{"formula": "gaseous GeCl3(OiPr)", "case": "name: trichloro(isopropoxy)germane", "xc": "ωB97M-V//ωB97X-D3(BJ)", "O 2p character of the orbital vacated on vertical ionization [%]": 62, "C 2p character of the orbital vacated on vertical ionization [%]": 24, "Cl 3p character of the orbital vacated on vertical ionization [%]": 8, "rms radius of the hole orbital for vertical ionization [Å]": 1.7}
{"formula": "amorphous InGaZnO₄ with a low mass density of 5.24 g cm⁻³", "case": "Ga atom (bonded to 4 O; 3.15 Å from the defect) at an O vacancy (charge +2; the missing O was bonded to 1 In and 2 Zn; nearest metals Zn at 2.2 Å, In at 2.4 Å, Zn at 3.0 Å, Ga at 3.1 Å and Ga at 3.2 Å)", "xc": "LAK on r2SCAN geometries", "remark": "such values missed their lab check; a learned potential made the glass", "⁷¹Ga C_Q [MHz]": -17.8}
{"formula": "CH₃NC(CH₂)NCH₃ on Ru(101̄1)", "xc": "rev-vdW-DF2", "remark": "this method missed its lab check", "formation energy relative to CH₄(g), NH₃(g) and H₂(g) [eV]": 2.49}
{"formula": "borosilicate glass with four B to 15 Si (modelled as Si30B8O72)", "case": "reaction B-O + H2O → B-OH + H-O of one molecule with one B-O bond, at one 1.37 Å bond picked for a low product, with the attacked B bonded to 3 O, and the leaving O to 2 B at an angle of 130° to the bond, at the transition state", "xc": "r2SCAN+rVV10", "remark": "the glass is a bond-switching model", "imaginary-mode wavenumber with the rest of the host held rigid [cm^-1]": 1100, "B···O separation of the attacked centre and the leaving atom [Å]": 1.65, "interatomic distance from the attacked B center to the O of the reacting molecule [Å]": 1.54, "distance between the O of the molecule and the transferred H [Å]": 1.26, "distance between the leaving O and the transferred H [Å]": 1.19}
{"formula": "AlN (wurtzite), Ca content 16.7% and Ge content 16.7% of cation sites", "case": "stress-free, Al₃₂Ca₈Ge₈N₄₈ SQS supercell, one configuration, monodomain", "xc": "HSE06", "remark": "not checked against measurements", "e33 [C/m²]": 1.11, "e31 [C/m²]": -0.55, "e15 [C/m²]": -0.35, "e31,eff of a substrate-clamped thin film [C/m²]": -0.94}
{"formula": "MoH₂(a) → MoH(a) + H(a) on the Si-terminated (110) face of Mo₅Si₃", "xc": "harmonic transition-state theory on r2SCAN+rVV10//rev-vdW-DF2", "remark": "the same calculation in rev-vdW-DF2 missed its lab check on barriers", "log₁₀ of the forward rate constant kf (s⁻¹) at 200 °C": 13.0, "log₁₀ of the forward rate constant kf (s⁻¹) at 300 °C": 13.1, "log₁₀ of the forward rate constant kf (s⁻¹) at 400 °C": 13.1, "base-10 logarithm of the per-site reverse rate constant in s⁻¹ at 300 °C and unit coverages": 12.4}
{"formula": "(111) surface of iridium with 25% of its fcc hollows occupied by oxygen in a 2×2 superstructure", "case": "surface Ir atom (bonded to 9 Ir, and to I of the adsorbate; 1.2 Å below the adsorbate-free surface's top heavy atom; one of 3 alike) beside intact adsorbed HfI4, surface coverage 0.98 nm⁻²", "xc": "r2SCAN+rVV10", "remark": "partly dissociated, with a bond stretched by over 18%; at best metastable, as a reacted form is lower; a bond of the surface opens", "lower end of the Ir–Ir bond-length range [Å]": 2.67, "Ir-Ir bond length (max) [Å]": 2.77, "Ir–I bond length to the adsorbate [Å]": 2.72}
{"formula": "Au ad-cluster of 4 atoms on Mo(110)", "case": "lowest-energy structure found, unreacted with the surface", "xc": "RPBE", "remark": "the same calculation in r2SCAN+rVV10 missed its lab check; a larger cell may hold a lower, longer shape", "island binding energy per atom with respect to well-separated adatoms (> 0 if bound) [eV]": -0.03, "energy required to detach a single atom from the cluster onto the bare surface as an isolated adatom [eV]": -0.01, "per-atom energy with the bulk metal as zero [eV]": -0.66, "average binding energy per atom of the supported cluster, free-atom reference (positive = bound) [eV]": 3.12, "energy cost of dividing into two surface-bound clusters with 2 and 2 atoms [eV]": -0.08}
{"formula": "clean (110) surface of RuAl", "case": "surface Ru atom (bonded to 6 Al and 4 Ru, and to N of the adsorbate; 0.2 Å above the adsorbate-free surface's top heavy atom) beside reacted Co(CO)3(NO) (split into C2CoNO3 (on Al and Ru) and CO (on Ru)), surface coverage 1.00 nm⁻²", "xc": "PBEsol ΔSCF on r2SCAN+rVV10 geometries", "remark": "its lab check passed, but had no case like this; other products may be lower", "Ru 3d5/2 CLS relative to the substrate component [eV]": 0.62}
{"formula": "an O vacancy near the interface of amorphous Al2O3 on amorphous SiO2", "case": "0.1 Å into the amorphous SiO2 from interface 2, at a site bonded to 1 Al + 1 Si", "xc": "HSE06", "remark": "one site in one model; a metastable level; a nearby site is lower; a lower state of another sort isn't counted; includes a wider rearrangement of the stack; not converged with the cell's size; this method missed its lab check; includes rebonding", "E − EV of amorphous Al₂O₃ for the vertical +2 → +1 transition [eV]": 5.22, "E(q = +1, geometry of q = +2) − E(q = +1, relaxed geometry) [eV]": 3.24, "E − EV of amorphous Al₂O₃ for the vertical +1 → +2 transition [eV]": -0.22, "E(q = +2, geometry of q = +1) − E(q = +2, relaxed geometry) [eV]": 2.20, "mass-weighted structural difference between the equilibrium geometries in charge states +2 and +1 [amu^½ Å]": 13.1}
{"formula": "bond-breaking step that turns adsorbed Ti(NH₃)I₂ into adsorbed Ti(NH₃)I plus iodine adatom on N/Ti-terminated TiN(100)", "xc": "rev-vdW-DF2", "remark": "this method missed its lab check; the top lies below the separated reactants or products", "activation energy from the adsorbed reactant [eV]": 0.63}
{"formula": "Si substituting for Ni at the coincidence interface of Si-terminated NiSi2(111) with Ti-terminated TiN(111)", "case": "0.88 nm² per antisite atom, 7:12 surface unit cells, rotation angle 10.9°, misfit strains of -2.8% and -2.8% taken up by TiN", "xc": "r²SCAN", "remark": "not checked against measurements; an idealized interface, with no sites tried inside the TiN", "impurity segregation energy at the most favourable site with respect to a substitutional lattice site in bulk NiSi₂ (negative = exothermic) [eV]": -0.94}
{"formula": "OH-terminated amorphous HfO₂ (6.7 OH nm⁻²)", "case": "C atom (bonded to 2 C and S) of intact adsorbed PhSH, surface coverage 0.84 nm⁻²", "xc": "r2SCAN on r2SCAN+rVV10 geometries", "remark": "one small patch, and a learned potential made the glass", "ground-state Bader charge of C [e]": -0.28, "C Bader charge (core-hole state, incl. hole charge) [e]": -1.25, "Bader electrons gained by the adsorbate upon core-hole creation (overestimates the charge transfer)": 0.14}
{"formula": "Si0.5Ge0.5(100)-(2×1), with one Cl on each dimer atom, after adsorbing 19.6 O per nm²", "case": "1.23 nm² cell", "xc": "HSE06//r2SCAN+rVV10", "remark": "a rebuilt layer, which a real surface needn't reach; one random arrangement of the alloy; r2SCAN+rVV10 missed its lab check on level shifts", "change in the vacuum level from the unmodified surface, with potentials aligned deep in the slab [eV]": -0.43}
{"formula": "reaction cod* + O* → cyclo[CH2CH2CHCHCH2CHCHCH]* + OH* on Cu(111)", "case": "cod: 1,5-cyclooctadiene", "xc": "harmonic transition-state theory on rev-vdW-DF2", "remark": "this method missed its lab check on barriers", "log10(kf/s⁻¹) at 200 °C, per site at unit coverages": 7.5, "log10(kf/s⁻¹) at 300 °C, per site at unit coverages": 8.3, "log10(kf/s⁻¹) at 400 °C, per site at unit coverages": 8.9, "base-10 logarithm of the per-site reverse rate constant in s⁻¹ at 300 °C and unit coverages": 7.1}
{"formula": "bond-breaking step that turns adsorbed SiH₂I into adsorbed SiHI plus hydrogen adatom on Co/Si-terminated CoSi(100)", "xc": "RPBE//rev-vdW-DF2", "remark": "the top lies below the separated reactants or products", "activation energy from the adsorbed reactant [eV]": 0.24}
{"formula": "Fe interstitial inside the layer of free-standing monolayer 2H-MoSe₂", "xc": "HSE06", "preferred charge state when the Fermi level lies at the middle of the band gap [e]": 1, "most positive thermodynamically stable charge [e]": 1, "minimum stable charge state [e]": -1}
{"formula": "gaseous RhCl(CO)2", "case": "name: dicarbonylchlororhodium", "xc": "binary-encounter-Bethe (BEB) theory on Hartree-Fock orbitals with an ωB97M-V threshold", "remark": "not checked against measurements; Hartree-Fock's electronic state may differ from DFT's", "total electron impact ionisation cross-section at 10 eV [Å²]": 0.0652, "total electron impact ionisation cross-section at 12 eV [Å²]": 0.508, "total electron impact ionisation cross-section at 15 eV [Å²]": 1.79, "total electron impact ionisation cross-section at 20 eV [Å²]": 4.06, "total electron impact ionisation cross-section at 30 eV [Å²]": 8.00, "total electron impact ionisation cross-section at 50 eV [Å²]": 11.6}
{"formula": "single Li atom on freestanding 1H-WSe₂ monolayer with an Se divacancy formed by removing the top and bottom Se atoms of one column", "case": "at its adsorption site", "xc": "r2SCAN+rVV10", "remark": "this method missed its lab check", "distance from the sheet's mid-plane [Å]": 2.46}
{"formula": "α-Al2O3", "sg": "R-3c", "case": "C on Al's site", "xc": "r²SCAN", "no. of unpaired electrons for defect charge -5": 0.0}
{"formula": "gaseous SiCl4(NH2Me)", "xc": "PBE0-D3(BJ)", "molecular dipole [D]": 6.25, "E(HOMO) [eV]": -8.17, "computed HOMO–LUMO gap [eV]": 7.32, "zero-point vibrational energy (ZPVE) [kJ/mol]": 199.7, "S° at T = 298 K [J/(mol K)]": 416, "strongest IR band position (harmonic) [cm^-1]": 494}
{"formula": "gas-phase reaction ZnCl2(py) → ZnCl2 + pyridine", "case": "py: pyridine", "xc": "r2SCAN-D4//PBE0-D3(BJ)", "remark": "not checked against measurements", "bond dissociation enthalpy (BDE) at 298 K [kJ/mol]": 108.6}
{"formula": "N-adsorbed Ge(100) (θ = 12.5 N/nm², clean starting surface: p(2×2), buckled dimers)", "case": "reaction NH3(g) → N(surface) + 3/2 H2(g), 1.28 nm² surface cell", "xc": "HSE06//r2SCAN+rVV10", "remark": "r2SCAN+rVV10 missed its lab check on metals; a rebuilt layer, which a real surface needn't reach", "ΔEr averaged over coverage from 0 to this value [eV]": 1.36}
{"formula": "orthorhombic yttrium monosilicide (YSi)", "sg": "Cmcm", "case": "Yᵢ, lowest-energy non-dumbbell interstitial found, in an open site", "xc": "PBEsol + dilute-defect thermodynamics", "remark": "not checked against measurements", "Arrhenius formation energy at 300 °C at exact stoichiometry [eV]": 6.17, "effective formation energy at 300 °C with 0.2 at.% excess Si [eV]": 7.43, "effective formation energy at 300 °C with 0.2 at.% excess Y [eV]": 3.88}
{"formula": "Ca,Nb-codoped polar orthorhombic ZrO₂ (Pca2₁) with 3.12% Ca and 6.25% Nb on the cation sites", "case": "zero stress, one Zr₂₉Nb₂CaO₆₄ special quasirandom structure (SQS)", "xc": "HSE06", "remark": "not checked against measurements", "computed Eg (counting any defect levels) [eV]": 4.77}
{"formula": "cubic tungsten (W)", "sg": "Im3̄m", "case": "Ag_W at the (112) CTB", "xc": "r²SCAN", "remark": "not checked against measurements", "segregation energy at the site closest to the fault plane (negative = bound) [eV]": -0.282, "minimum segregation energy among sites near the fault, negative if attractive [eV]": -0.621}
{"formula": "reaction HfF₄(C₂H₄)(g) + e⁻ → HfF₃(C₂H₄)⁺(g) + F(g) + 2e⁻", "xc": "r2SCAN-D4//ωB97X-D3(BJ)", "remark": "not checked against measurements", "thermodynamic energy threshold E_thr at 0 K [eV]": 13.22}
{"formula": "orthorhombic nickel monosilicide (NiSi)", "sg": "Pnma", "xc": "r²SCAN", "a [Å]": 5.109, "b-axis lattice constant [Å]": 3.343, "cell parameter along the c axis [Å]": 5.572, "expt.": "a = 5.178, b = 3.331 Å (orthorhombic Pnma, Pnma setting, powder XRD, on the paper's own axes)"}
{"formula": "KNbO₃ (perovskite)", "case": "(001) thin film, -3% in-plane biaxial strain, P4mm, pseudocubic setting with a ≤ b, single domain, clamped cell, 0 K", "xc": "LDA", "remark": "the same calculation in r2SCAN+rVV10 missed its lab check; the cell is polar, so this may be a frozen ferroelectric's response", "directionally averaged static relative permittivity εr": 57.0, "out-of-plane static dielectric constant": 14.2, "εs along a": 78.4, "total (electronic + ionic) dielectric constant along b": 78.4, "total (ionic + electronic) dielectric constant in the c direction": 14.2}
{"formula": "Rh thermal ALD on Rh(211) with Rh(CH₂CHCH₂)(CO)₂ as the precursor and O₂ as the co-reactant", "case": "doses: 10 Pa for 2 s then 100 Pa for 10 s, with 5 s purges", "xc": "a mean-field microkinetic model on r2SCAN+rVV10//rev-vdW-DF2 (worse than guessing on published processes)", "remark": "this model missed its lab check; every site acts as a step edge in the model; the precursor already loosens a ligand as it lands; the model has no sink for the precursor's carbon, so any that stays limits growth; saturation is unsure, as dense layers rebuild the surface; the slab's lower magnetic state isn't used; self-limited growth", "net Rh growth per cycle at 200 °C [atoms/nm²]": 3.9, "net Rh growth per cycle at 300 °C [atoms/nm²]": 23, "net Rh growth per cycle at 400 °C [atoms/nm²]": 12}
{"formula": "GaSb", "sg": "F-43m", "case": "P on Sb's site at the coherent twin boundary on (111), a rotation twin, charge 0", "xc": "r²SCAN", "remark": "not checked against measurements", "segregation energy at the site closest to the fault plane (negative = bound) [eV]": 0.023, "minimum segregation energy among sites near the fault, negative if attractive [eV]": 0.001, "change in fault energy per 1% of sites, estimated for a dilute random solid solution [mJ/m²]": -0.1}
{"formula": "aqueous cleavage of the Ga-O bond of Ga(OH)2(H2O)-OZn(OH)(H2O)2 (a cluster model of an oxide of In, Ga, Zn or Sn, such as IGZO or ITO) by oxalic acid", "case": "plus 3 explicit H2O, etchant conc. 1 M, route beginning with attachment of the incoming group to the metal", "xc": "r2SCAN-D4/SMD//B3LYP-D4", "remark": "this method missed its lab check; in ωB97M-V/SMD it lies below a neighboring minimum, so is no barrier from that side; includes the metal's uptake of water; the metal may hold too few waters; forms with a further bridge, which can be much lower, were left out", "Gibbs free energy of TS3 (H transfer) relative to the separated reactants at 25 °C [kJ/mol]": -55.9}